Calculated properties

SrMn2As2 in P-3m1, no. 164, +2% biaxial strain in the (0001) plane, other dimensions held by DFT-PBEsol (remark: not the ground state) => avg. NN distance rNN 2.530 Å, minimum first-shell distance around Mn 2.385 Å, longest Mn bond length in the first coordination shell 2.450 Å
ordered AlAs0.5P0.5 in P-4m2, no. 115, -0.5% uniaxial strain along [110] by DFT-PBE => calculated minimum direct band gap 1.476 eV
Li5SbO5 in C2/m, no. 12, +1.5% uniaxial strain along [001] by DFT-PBEsol => unit cell dimension a 9.679 Å, b lattice parameter 4.024 Å, cell length c 5.892 Å, ρ_calc 3.630 g/cm³, avg. NN distance rNN 1.980 Å, minimum first-shell distance around Li 1.959 Å; vs expt.: Li5SbO5 (C2/m): a = 9.724, b = 3.984, c = 5.792 Å (powder neutron diffraction, on the paper's own axes)
NaCdNi2F7 in Imma, no. 74 by PBE+U => total magnetic moment per atom 0.0 μB/atom
LuScSi2O7 in C2, no. 5 by vdW-DF-cx => calculated minimum direct band gap 4.853 eV
ordered Hf0.5Zr0.5S2 in P-4m2, no. 115 by DFT-PBEsol (remark: without LO-TO splitting) => highest Γ-point phonon frequency 381 cm-1
Ti4CN3 in P-3m1, no. 164 by DFT-PBEsol => average DOS within approximately ±0.2 eV of the Fermi level 0.271 states/eV per atom
rocksalt rubidium bromide in Fm-3m, no. 225, +3% biaxial strain in the (110) plane, other dimensions held by DFT-PBE => conduction-band effective mass 0.40 m_e
Tl2CO3 in C2/m by DFT-PBEsol => mh* (harmonic average over directions) 2.101 m_e
ferroelectric LiTaO3 in R3c, +1% biaxial strain in the (0001) plane by DFT-PBE => strain along the (0001) plane normal -0.578 %
PdPtS2 in Pmmm, Pmmm order with 67% unlike pairs by DFT-PBEsol (remark: doubtful: it includes the strain energy of another functional's geometry) => relative energy E_rel (reference: Pmm2 ordering) 0.465 meV/atom
RuPb2TaO6 in Fm-3m, no. 225, -1% biaxial strain in the (111) plane by DFT-PBE => volume 13 Å^3/atom
CoNiF4 in Cmmm, no. 65, +1.2% biaxial strain in the (001) plane by LDA (VWN)+U => total magnetic moment per atom 0.2 μB/atom
LaGaAlSb3 in P3m1, no. 156 by PET-MAD-S 1.6 (machine-learned potential) => C44 11.87 GPa
ordered Hf0.5Ti0.5O2 in Pmmm, no. 47, -0.75% uniaxial strain along [010] by DFT-PBE => mh* (harmonic average over directions) 2.250 m_e, strain energy 0.884 meV/atom, stress along the uniaxial loading direction (positive for tension) -2.929 GPa
cubic perovskite silver niobate by BLYP => volume 13 Å^3/atom; vs expt.: AgNbO3 (Pbcm): volume = 12.15 Å³/atom (292 K, diffraction)